First-principles data

| crystal | symmetry | system | theory | remark | calculated band gap Eg [eV] | expt. |
|---|---|---|---|---|---|---|
| HfSn₄S₁₀ | C2/m | freestanding sheet, 2 layers | HSE06 hybrid DFT | doubtful: the k-mesh, or the interpolation on it, may be too coarse | 1.95 | - |
| beta-Si₃N₄ (0001) | P6₃/m | 5.9 Å film | DFT (PBE) | - | 2.24 | bulk Si3N4 (amorphous): band gap = 5.0 eV (298 K) |
| WMoO₆ | P4cc | - | r2SCAN meta-GGA | - | 1.20 | - |
| InS | P63/mmc | - | PBE0@PBE | doubtful: the k-mesh, or the interpolation on it, may be too coarse | 2.22 | InS (β, orthorhombic, Pnnm): band gap = 2.07 eV (indirect) |
| HfTiO₄ | P2₁ | - | DFT (PBEsol) | - | 2.49 | HfTiO4 (orthorhombic, Pbcn): optical gap = 3.42 eV (nanostructure, nanocrystalline sputtered film, allowed indirect transition, optical transmission) |
| half-Heusler YNiBi | - | - | DFT (PBEsol) | - | 0.21 | - |
| Sb₂SeTe₂ | Cm | - | HSE06@PBE | - | 0.31 | Sb2SeTe2 (R-3m): band gap = 0.34 eV (296 K, optical transmission) |
| GdCl₃ | P6₃/m | - | DFT (PBE) | - | 2.06 | - |
| diaspore-type HGaO₂ (010) | - | 7.4 Å film | DFT (PBE) | - | 2.58 | HGaO2 (α, Pnma): optical gap = 5.27 eV (direct allowed transition, sol-gel dip-coated film on quartz, UV-VIS absorption) |
| WMoSTe₃ | Pmc2₁ | freestanding sheet, 2 layers | GLLB-SC | - | 0.90 | - |
| InBPSb | P3m1 | - | DFT (PBE) | - | 0.24 | - |
| Ti8AlVC3N3 | P3m1 | - | DFT (PBEsol) | - | 0.00 | - |
| Ni₂GeSi (010) | P2₁/m | 8.4 Å film | PW91 | - | 0.00 | - |
| InGaSe2 | P63mc | sheet, 2 layers | rSCAN | - | 1.45 | - |
| TaSnSe₄ | C2/m | - | PBE+D3(BJ) | - | 0.00 | - |
| Al₂PAs (112̄0) | P3m1 | 6.0 Å film | HSEsol | - | 1.75 | - |